compound & symmetry & theory & result & experiment \\
\hline
CaInI3 & Cmcm & r²SCAN+rVV10 & formation enthalpy -1.30 eV/atom & - \\
alpha-quartz-type boron phosphate & - & r²SCAN & mean atomic volume 9.6 A^3/atom & volume 9.48 Å³/atom (diffraction) \\
Cu6GeWS8 & F-43m & HSE & computed minimum direct band gap 1.68 eV & - \\
Ag1 In1 Te4 Zn2 & I-42m & r²SCAN+rVV10 & formation enthalpy -0.42 eV/atom & - \\
L10 MgIn & - & r²SCAN+rVV10 & mean atomic volume 22.4 A^3/atom & volume 23.03 Å³/atom (diffraction) \\
Pb3Zr2TiO9 & P3m1 & HSE & computed minimum direct band gap 4.02 eV; crystal density 7.97 g/cm³; E_compound − E_competing phases 46 meV per atom & - \\
Ba1 Li2 S4 Sn1 & I-42m & r²SCAN+rVV10 & modulus of rigidity (G) 21.7 GPa; elastic modulus 55.7 GPa & - \\
Pb3 Se4 Tl1 & Pm-3m & linear response in PBEsol & λep 1.46 & - \\
Al3 La1 Pd2 & P6/mmm & r²SCAN+rVV10 & formation enthalpy -0.87 eV/atom & - \\
Tl2CaO2 & R-3m & DD-r²SCANH with spin-orbit coupling & computed band-gap energy 2.67 eV & - \\
Bi2 C3 N6 & R-3c & r²SCAN & formation enthalpy 0.23 eV/atom & - \\
Na1 O5 P1 Zr1 & C2/c & r²SCAN & mean atomic volume 12.8 A^3/atom & - \\
As3 Be4 Pb1 & P4/mmm & GGA-PBEsol & e-ph-limited resistivity at 300 K, minimised over current direction 54.80 uOhm cm; electrical resistivity anisotropy ratio (max/min) 2.28; Ziman resistivity ρe-ph at T = 77 K 15.30 uOhm cm; phonon-limited TCR at 300 K 0.35 % per K; Drude scattering time τ at 300 K 5.3 fs; plasma frequency (PBEsol) 3.69 eV & - \\
I6 Na1 Rb2 Sc1 & Fm-3m & r²SCAN+rVV10 & crystal density 4.03 g/cm³; E_compound − E_competing phases 37 meV per atom; E_coh 3.10 eV/atom & - \\
Cl1 H2 In1 Si1 & P2_1/m & HSE & computed band-gap energy 2.54 eV & - \\
Cu2 In1 Y2 & P4/mbm & a learned potential, quasi-harmonic to first order, on a structure that the potential relaxed and DFT didn't & coefficient of linear thermal expansion parallel to c at 300 K (machine learning force field) 9.1 ppm/K & - \\
Ac1 In2 La5 & I4/mmm & GGA-PBEsol & crystal density 7.58 g/cm³; Fermi-level density of states 1.50 per eV per atom & - \\
Ni2 Sb1 Te2 & R-3m & r²SCAN+rVV10 & mean atomic volume 20.6 A^3/atom & Ni2 Sb1 Te2 (P63/mmc): volume 20.63 Å³/atom (diffraction) \\
C2 N2 O5 Ti2 & C2/m & r²SCAN+rVV10 & lowest optic-mode frequency ω_opt,min 88 cm⁻¹; maximum zone-center phonon frequency with LO-TO splitting 2282 cm⁻¹; summed width of the hyperbolic frequency windows 664 cm⁻¹; lowest polar transverse optical phonon frequency ωTO 115 cm⁻¹ & - \\
Ba(OCN)I & Pnma & HSE & computed band-gap energy 5.64 eV & - \\
Br2 In1 Tl1 & Pmma & r²SCAN & r²SCAN mean in-plane hole mass 0.27 m0 & - \\
B1 Be2 C1 & P-3m1 & r²SCAN & formation enthalpy 0.05 eV/atom & - \\
bismuth selenobromide (BiSeBr) & Pnma & r²SCAN & high-frequency relative permittivity 7.97 & - \\
K2In2Al3F13 & C2/m & r²SCAN+rVV10 & formation enthalpy -3.34 eV/atom & - \\